DFT results

formula	space group	system	expt.	theory	remark	result
MgHg2S3	P3m1	(11-20) surface, 6.2 Å film	-	r2SCAN	-	ionisation energy 6.0 eV
K4ZnAs2	R-3m	(11-20) surface, 11.4 Å film	-	r2SCAN	-	ionisation energy 2.9 eV
Ga2TeSe	P3m1	sheet, 2 layers	-	PBE+D3(BJ)	-	cleaving energy 0.3 J/m²
rhombohedral PbCdSSe	No. 160	-	-	LDA	-	volume 23 Å³ per atom
gaspéite (NiCO<sub>3</sub>)	-	-	ordered moment = 1.9 μB (for Ni, at 4.5 K, by neutron diffraction, on a powder)	PW91	-	max. atomic spin moment m<sub>s</sub> 1.530 μ_B
rhombohedral SrLi<sub>4</sub>CTe(11-20) surface	No. 160	8.5 Å film	-	PBEsol	doubtful: it includes the strain energy of another functional's geometry	surface energy γ 0.3 J/m²
rhombohedral CuScAsCl	No. 160	two-dimensional crystal, 2 layers	-	r2SCAN	-	calculated band gap 0.0 eV
tetragonal LaSi<sub>2</sub>TaO<sub>8</sub>(1 0 0) surface	No. 119	6.9 Å film	-	PW91	-	calculated minimum direct band gap 3.217 eV
In<sub>2</sub>AlN<sub>3</sub>	-	slab model of the (100) surface, about 10 Å thick (on the ordered crystal's own axes), with Ga for the outermost In	-	WC	-	electron affinity 4.5 eV
orthorhombic WTi<sub>3</sub>Si<sub>4</sub>	No. 25	point defect Si<sub>W</sub>[0], 32-atom cell	-	LDA	-	near-Fermi-level density of states (DOS, window half-width ≈ 0.4 eV) 0.552 states/eV per atom
monoclinic MoReS<sub>4</sub>	No. 8	two-dimensional crystal, 2 layers	-	vdW-DF-cx	-	near-Fermi-level density of states (DOS, window half-width ≈ 0.2 eV) 0.462 states/eV per atom
CuPt-ordered Ga2PAs	R3m	neutral Ga vacancy (next to 1 As and 3 P), 28-atom cell	-	PBEsol	-	mean outward relaxation of the nearest neighbours around the defect -0.202 Å; maximum change in position of a host atom 0.353 Å
Ni2GeSi	Pmc21	(010) surface, 16.9 Å film	-	LDA	-	electron work function 4.7 eV
trigonal W<sub>2</sub>SSe<sub>3</sub>	No. 156	point defect V<sub>W</sub>[0] (next to 3 S and 3 Se), 24-atom cell, from the pure elements	-	PBEsol	doubtful: it includes the strain energy of another functional's geometry	formation energy E<sub>f</sub> 5.4 eV
B20 NiSi	-	point defect Pt<sub>Ni</sub>, 1 in 16	-	r2SCAN	-	near-Fermi-level density of states (DOS, window half-width ≈ 0.4 eV) 0.340 states/eV per atom
monoclinic CdHgSTe	No. 8	-	-	PET-OMat-S (machine-learned potential)	-	G<sub>VRH</sub> 10.40 GPa; Young's modulus E in the Hill approximation 28.58 GPa; polycrystalline Poisson's ratio ν (Hill average) 0.374; longitudinal wave velocity of the polycrystalline aggregate 2.884 km s⁻¹; transverse wave speed c<sub>T</sub> in a polycrystalline solid 1.294 km s⁻¹; θ<sub>D</sub>^el 137.5 K
Ba3Zr2O7	I4/mmm	-	-	PBEsol	-	lattice constant a 4.181 Å; unit-cell edge length c 21.65 Å
SrSiN2	P21/c	(010) surface, 3.6 Å film	-	PBE	doubtful: it includes the strain energy of another functional's geometry	surface energy γ 1.3 J/m²
tetragonal Ag<sub>4</sub>TiS<sub>4</sub>	No. 121	-	-	PBE	doubtful: it includes the strain energy of another functional's geometry	formation enthalpy -0.5 eV atom⁻¹
orthorhombic SnGeO<sub>4</sub>(0 1 0) surface	No. 65	13.1 Å film	-	PBEsol	-	electron affinity 6.5 eV
α-PbO2-type SnO<sub>2</sub>	-	-	SnO2 (Pbcn): band gap = 3.74 eV (film, optical transmission)	HSE06	-	calculated minimum direct band gap 2.698 eV
orthorhombic SrPbSiGeO<sub>6</sub>	No. 47	-	-	revTPSS	doubtful: it includes the strain energy of another functional's geometry	formation enthalpy -2.1 eV atom⁻¹
rhombohedral MgScAlO<sub>4</sub>	No. 160	point defect Sc<sub>Mg</sub>[0], 28-atom cell, from the pure elements	-	SevenNet-l3i5 (machine-learned potential)	-	formation energy E<sub>f</sub> -0.2 eV
monoclinic NaLiTaNbO<sub>6</sub>	No. 5	-	-	MACE-MPA-0 (machine-learned potential)	-	volume 13 Å³ per atom